Computed values

Al8As7Sb (Cm), Pb substituting for Al (site 5 of 8), 1 in 16
functional: BEEF-vdW
remark: doubtful
net spin magnetic moment per cell: 0.333 μ_B
largest local spin magnetic moment μ_spin: 0.036 μ_B

Ca2ScBiO6 (P21/c), As substituting for Bi, 1 in 4
functional: PET-OMat-S (machine-learned potential)
ΔE_sub: -1.21 eV

Ba2FeSe (P21/m)
functional: DFT-PBEsol
average DOS within approximately ±0.4 eV of the Fermi level: 0.879 states/eV per atom
spin polarization near the Fermi level: -54.83 %
largest local spin magnetic moment μ_spin: 2.433 μ_B

(0001)-oriented Ag3Zn3In surface (P6_3/m, no. 176), slab thickness = 11.6 Å
functional: rev-vdW-DF2
calculated bandgap: 0.00 eV

LaYSc6 (P-6m2, no. 187)
functional: HLE17
average DOS within approximately ±0.4 eV of the Fermi level: 1.986 states/eV per atom

(101)-oriented scheelite-type calcium molybdate surface, slab thickness = 9.5 Å
functional: AM05
remark: doubtful: it includes the strain energy of another functional's geometry
surface formation energy: 0.59 J/m²

(100)-oriented SrMgZnGe2 surface (I-4m2, no. 119), slab thickness = 10.9 Å
functional: DFT (LDA)
calculated bandgap: 0.00 eV

YSc7N8 (P4/mmm), O substituting for N (site 2 of 5), 6.25% O
functional: DFT-HSE06
calculated HOMO-LUMO energy gap ΔEHL: 0.000 eV

TaMo3S3Se5 (P3m1, no. 156), neutral Se-on-Mo antisite defect (Se_{Mo}) (site 2 of 3), simulation box of 36 atoms
functional: rMS-RPBEl
average DOS within approximately ±0.4 eV of the Fermi level: 0.304 states/eV per atom

ScHI2 (R3m, no. 160)
functional: DFT-r2SCAN
hole effective mass (harmonic mean over directions): 1.185 m₀

AgBiOSe (P4/nmm, no. 129)
functional: DFT-PBEsol
calculated bandgap: 0.33 eV
measured: band gap 0.95 eV (powder, diffuse reflectance)

RhAu2Zn3 (P4/mmm, no. 123), neutral Zn-on-Au antisite defect (Zn_{Au}), simulation box of 24 atoms
functional: AM05
average DOS within approximately ±0.4 eV of the Fermi level: 0.275 states/eV per atom

U2Co3Si (P63/mmc)
functional: optPBE-vdW
net magnetization: 0.09 μ_B/atom

IrPTe (Pbca, no. 61), substitutional Sn on the P site (Sn_{P}), substitution level 1/8
functional: DFT-r2SCAN
cell parameter a: 6.129 Å
b-axis length: 6.136 Å
unit-cell edge length c: 12.41 Å
mean distance between the dopant and its 4 nearest neighbours: 2.625 Å
volume change per atom: 2.652 %

TiMn2Sb (Fm-3m, no. 225)
functional: r2SCAN+rVV10
remark: doubtful
average DOS within approximately ±0.4 eV of the Fermi level: 0.388 states/eV per atom
spin polarization near the Fermi level: -33.76 %
largest local spin magnetic moment μ_spin: 3.424 μ_B

NbPtCu (P-6m2)
functional: DFT-r2SCAN
average DOS within approximately ±0.2 eV of the Fermi level: 0.656 states/eV per atom
mean carrier speed at the Fermi energy: 5.162 10⁵ m/s